Calculated properties

[hybrid DFT (HSE06)] CaLaRu4Ge4 (P4/mmm), on the lattice of CaLaCo4Ge4: calculated band-gap energy = 0.00 eV
[DFT (r2SCAN)] molybdenum diphosphide (MoP2) (C2/m), uniaxial strain ∥ [001]: +2.4%: unit-cell edge length a = 8.477 Å, length of lattice vector b = 3.153 Å, c lattice constant = 7.671 Å, crystal density = 5.900 g cm⁻³, mean nearest-neighbour (NN) spacing = 2.392 Å, distance from molybdenum to the closest atom in its first coordination shell = 2.481 Å [measured: MoP2 (C2/m): c = 7.472 Å (X-ray diffraction, on the paper's own axes)]